First-principles data

formula  symmetry  system  functional  remark  result  measured
aluminum nitride AlN  R3m  uniaxial [0001] strain of +0.8%  DFT (r2SCAN)  -  volume 10.5 Å³ per atom  unstrained AlN (P63mc): volume = 10.43 Å³/atom (diffraction)
VAg₃ intermetallic  Pm3̄m  -  DFT-PBEsol  -  density of states within about 0.2 eV of the Fermi level 0.703 states/eV per atom; mean Fermi velocity 3.575 10⁵ m/s; spin polarisation near the Fermi level 30.54 %; largest spin moment on one atom 2.753 μB  -
TiGe₃C₄  R3m  -  GFN1-xTB (tight binding)  -  mean electron effective mass 2.60 electron masses  -
indium vanadium oxide InVO₄  I4₁/a  in the ScVO₄ lattice  PET-MAD-S 1.6 (machine-learned potential)  without LO-TO splitting  highest zone-center phonon frequency 850 cm⁻¹  unstrained InVO4 (Cmcm): highest zone-centre phonon = 918 cm⁻¹ (Raman)
beryllium fluoride BeF₂  I4̄2d  -  B1WC  -  calculated band gap 10.34 eV  -
HgCd₃SSe₂Te  Cm  -  DFT (r2SCAN)  -  hole mass (harmonic mean over directions) 0.197 m_e; highest zone-centre vibration of the computed cell 261.9 cm⁻¹; energy of mixing from Cd4SSe2Te and Hg4SSe2Te in the I-42m structure 2.736 meV/atom  -
Ga₂In₂Zn₄SrBa  Amm2  -  r²SCAN+rVV10+SOC  doubtful  density of states within about 0.2 eV of the Fermi level 0.354 states/eV per atom  -
barium hafnium tin oxide Ba₄Hf₃SnO₁₂  P4/mmm  -  mBJ  -  mean electron effective mass 0.62 electron masses  -